Computed values

With spin-polarised G₀W₀@HSE06, we obtain for NaFeCr4S8 (Cm) (start: HSE06) an energy of the lowest unoccupied d state relative to the CBM (G0W0 on HSE06) of 0.00 eV. Calculations on MgSc₂WO₄N₂ (#1) with r2SCAN yield a crystal density of 5.68 g/cm³, a formation energy with respect to competing phases of 109 meV per atom and a cohesive energy (E_coh) of 6.42 eV per atom. Calculations on Li₂C₂ (dilithium acetylide) (#71) with the RPA on formation and cohesion (on r2SCAN's orbitals) yield a RPA formation energy of -0.17 eV per atom and a cohesive energy in the random-phase approximation of 4.43 eV per atom. Experimentally, it has a formation enthalpy of -59.4 kJ/mol (give or take 0.022, at 298 K, from the heat of hydrolysis). Calculations on HoMnB₄ (#55) with r2SCAN yield a crystal density of 7.63 g/cm³, a formation energy with respect to competing phases of -73 meV per atom and a N(EF) of 0.29 per eV per atom. With r2SCAN+U, we obtain for FeCrO3 (R-3) a formation energy per atom of -2.03 eV per atom. With r2SCAN, we obtain for the (301) face of Pd₈Sb (#139) a work function φ of 5.01 eV. Calculations on AuTaSbS₅ (#12) with r2SCAN+rVV10 yield a crystal density of 5.88 g/cm³, a formation energy with respect to competing phases of 29 meV per atom and a cohesive energy (E_coh) of 4.35 eV per atom. With r2SCAN, we obtain for PaMn₂GaSn (#107) a crystal density of 8.74 g/cm³, a cohesive energy (E_coh) of 3.99 eV per atom and a N(EF) of 0.635 per eV per atom. Calculations on Ti₄Mo₂Mn₇ (#166) (double counting: fixed, bands: pbesol, kelvin: 600) with PBEsol+DMFT at 600 K with a fixed double counting, paramagnetic yield a DMFT spectral gap in the paramagnetic state of 0.0 eV, a DFT+DMFT mass enhancement factor of 1.81, a γ_DMFT per f.u. of 110.9 mJ/(mol K²), a largest dynamically screened local magnetic moment along a single axis in the paramagnetic phase (DMFT) of 0.89 Bohr magnetons and a largest single-axis instantaneous local moment from dynamical mean-field theory of 2.28 Bohr magnetons. With HSE06, we obtain for Pb₂TiVO₆ (#107) a calculated energy gap of 3.14 eV. With r2SCAN, we obtain for the (22-1) surface of La4Fe6O15 (Cm) (remark: may be polar) a surface energy γ of 1.11 J/m². With r2SCAN, we obtain for ScAlTiO5 (Pbca) a V/N of 11.3 Å³ per atom.